First-principles data

crystal & symmetry & case & functional & remark & calculated band gap [eV] & lab value \\
\hline
tin(II) selenide & - & two-dimensional crystal, on the lattice of GeSe & DFT-HSE06 & - & 1.28 & - \\
MoAlN2 & P3m1 & - & WC & - & 0.00 & - \\
aluminum monoselenide & - & two-dimensional crystal & HSE06@PBE & - & 2.32 & - \\
α-PbO & P4/nmm & - & HSEsol & - & 1.94 & band gap = 1.94 eV (300 K, optical absorption) \\
Ca3 Se4 V1 & Pm3̄m, no. 221 & - & DFT-r2SCAN & - & 1.82 & - \\
BiSb & R3m & - & DFT-PBE & doubtful: the gap is so narrow that the bands may be crossed or inverted & 0.04 & - \\
Au1 Li1 S2 & Pnnm, no. 58 & - & mBJ & - & 1.31 & - \\
HgZn2Sn3P6 & P-4m2 & +2% biaxial strain in the (110) plane, other dimensions held & DFT-PBE & - & 0.00 & - \\
wurtzite CdSe & P63mc & -1% uniaxial strain along [0001] & PBEsol0 & - & 1.96 & unstrained CdSe (hexagonal, P63mc): band gap = 1.8 eV \\
gamma′-TaCo₃ & - & -1.5% biaxial strain in the (110) plane & optB88-vdW & - & 0.00 & - \\
Hf1 Se1 Te1 & - & two-dimensional crystal, +1% biaxial strain in its plane & DFT-PBEsol & - & 0.00 & - \\
CdZnTe2 & R3m & - & GW (G0W0@PBE) & - & 1.61 & - \\